Li<sub>4</sub>BaTe<sub>3</sub> (lithium barium telluride) (R-3m, no. 166), compare: mixture / BEEF-vdW against the same mixture relaxed again / BEEF-vdW energy relative to the mixture of competing phases 15 meV/atom
CsMnBr<sub>3</sub> (cesium manganese bromide) (P6<sub>3</sub>/mmc, no. 194) / r2SCAN+U+rVV10 / V/N 32 Å³ per atom; vs lab value: volume 32.76 Å³/atom (diffraction)
Sb<sub>2</sub>SiTe<sub>4</sub> (R-3m, no. 166) / rev-vdW-DF2 / V/N 30 Å³ per atom
Rb<sub>8</sub>Cu<sub>5</sub>Pd<sub>7</sub>S<sub>16</sub> (rubidium copper palladium sulfide) (P-1, no. 2) / r2SCAN+rVV10 / crystallographic density D<sub>x</sub> 4.39 g/cc / E<sub>coh</sub> per atom 3.75 eV atom⁻¹
TiCO<sub>3</sub> (P-3, no. 147) / r2SCAN+U+rVV10 / V/N 12 Å³ per atom
HfTi<sub>2</sub>Co<sub>4</sub>Sn<sub>2</sub>Sb(0 1 0) slab (Imm2, no. 44) / DFT (PBEsol) / γ<sub>surf</sub> 1.9 J/m^2
GaAlZrO<sub>5</sub> (gallium aluminum zirconium oxide) (P2<sub>1</sub>/c, no. 14), without spin polarization / r2SCAN+U / V/N 10 Å³ per atom
CaCu<sub>2</sub>O<sub>2</sub> (calcium copper oxide) (I4<sub>1</sub>/amd, no. 141) / r2SCAN meta-GGA / compression modulus 92 GPa
MnRuO<sub>4</sub> (manganese ruthenium oxide) (I4<sub>1</sub>md, no. 109) / r2SCAN+U / maximum altermagnetic splitting ΔE<sub>max</sub> 0.45 eV / mean altermagnetic band splitting 0.127 eV / energy of the lowest non-altermagnetic order relative to the lowest altermagnetic order 1.2 meV per magnetic atom
ScTh3P2O3N (Imm2) / HSE06 hybrid DFT / calculated band gap E<sub>g</sub> 1.1 eV
Ho3Fe11B4 (P6/mmm) / r2SCAN meta-GGA / formation energy -0.2 eV atom⁻¹
Ca<sub>3</sub>Co<sub>2</sub>O<sub>5</sub> (calcium cobalt oxide) (R-3m, no. 166) / r2SCAN+U (remark: the magnetic order is undecided) / total magnetic moment per atom 0.0 μB/atom